Computed values

crystal & symmetry & system & theory & remark & result & expt. \\
\hline
barium strontium bismuth oxide BaSrBi4O12 & P2/m & - & PBE0@PBE & - & computed electronic band gap 3.49 eV & - \\
yttrium scandium indium nitride YSc2In2N5 & Cm & - & r2SCAN+rVV10 & - & effective mass of electrons 0.47 m0 & - \\
ZrTaC2 & P4/mmm & - & GGA-PBEsol & - & electronic density of states near the Fermi level (within about 0.2 eV) 0.286 states/eV per atom; mean magnitude of the group velocity on the Fermi surface 7.497 10⁵ m/s & - \\
PbZn2PSb & P4mm & at 3 GPa & MACE-MPA-0 (machine-learned potential) & - & atomic volume 24.4 A^3/atom & - \\
rutile SnO2 & P42/mnm & +1.6% uniaxial strain along [001] & MACE-MPA-0 (machine-learned potential) & without LO-TO splitting & highest Γ-point phonon frequency 705 1/cm & unstrained SnO2 (rutile, P42/mnm): highest zone-centre phonon 779.5 cm⁻¹ (powder, 80 K, Raman spectroscopy) \\
TiNb intermetallic & Cmmm & +1% biaxial strain in the (010) plane & GGA-PBE & - & lattice parameter along the a axis 3.295 Å; length of lattice vector b 4.576 Å; unit-cell edge length c 4.688 Å; density 6.616 g cm⁻³; mean distance to the closest neighbouring atom 2.819 Å; d_min(Ti–first shell) 2.819 Å & - \\
Nb3AsP2 & Cm & Cm order with 50% unlike pairs & r²SCAN & - & relative energy taking the Cm atomic ordering with 42% unlike-species pairs as zero -0.617 meV per atom & - \\
Pb6SSe5 & P2/m & - & SevenNet-l3i5 (machine-learned potential) & - & atomic volume 29.6 A^3/atom & - \\